First-principles data

crystal	space group	case	method	remark	computed band gap [eV]	lab value
WAlO4	C2/m	+3% biaxial strain in the (100) plane, other dimensions held	PBEsol	-	0.98	-
Cs2ReCl6	Fm-3m	-	HSE06	-	3.01	-
Si4H8N2S2	C2/c	-1% biaxial strain in the (100) plane	rVV10	-	2.82	-
Co4MoTa5	No. 123	-	r2SCAN	-	0.00	-
Co3NiPt	No. 160	ε_[010] = +0.75%, uniaxial	HSE06	-	0.00	-
potassium cyanide (KCN)	No. 160	at a pressure of 20 GPa	BLYP	-	3.99	-
ReSTe	No. 216	ε_[110] = -1.5%, uniaxial	HSE06	-	0.42	-
Y2AuCu	Pmc21	on the lattice of La2AuCu	BLYP	-	0.00	-
GeBiSbTe4	-	sheet	GW (G₀W₀@PBE)	-	0.76	-
Li2Pb2Se3	No. 12	-	PBEsol	-	0.30	-
Re2S2SeTe	-	2D sheet	TASK	-	0.00	-
rutile-type silicon dioxide	-	-	HSE06@PBE	-	7.69	optical gap = 8.75 eV (single crystal, 290 K, optical absorption threshold)
Mn3NSn	No. 63	-	HSE06	doubtful: it relaxed to a cell whose proportions differ from the given one's by over 8%	0.00	-
CoPt3	No. 139	-	PBEsol+SOC	-	0.00	-
A15 SnTa3	-	at a pressure of 8 GPa	HSE06	-	0.00	SnTa3 (A15, Pm-3n) at ambient pressure: band gap = 0 eV (a metal, no gap)
MnMo2TiV4	No. 59	(001)-plane biaxial strain: -2.4%, cell clamped out of plane	PBEsol	-	0.00	-
carbon diselenide (CSe2)	No. 64	-	optB88-vdW	-	1.74	-
Al4IrNi2Pt	No. 107	uniaxial [110] strain of +3%, laterally clamped	HSE06	-	0.00	-
Ca2O6TaTi	No. 146	-	HSE06	-	0.00	-
AgNi2S4	No. 10	(001)-plane biaxial strain: -2.4%	PBEsol	-	0.00	-
Ruddlesden-Popper Sr2TiO4	I4/mmm	+1.5% shear strain between [110] and [001]	HSE06	-	3.54	unstrained Sr2TiO4 (I4/mmm): band gap = 3.25 eV (powder, photoelectrochemical photocurrent spectrum)
C32H22Br2O2	P-1	at 2 GPa	HSE06+D3(BJ)	-	3.65	-
CaIrO3-type gallium(III) oxide	-	-	HSE06	-	3.27	Ga2O3 (C2/m): band gap = 4.7 eV (approximate value)
CrHfNaTe4	No. 8	collinear AFM, moments changing sign from one (001) plane to the next	PBEsol	-	0.00	-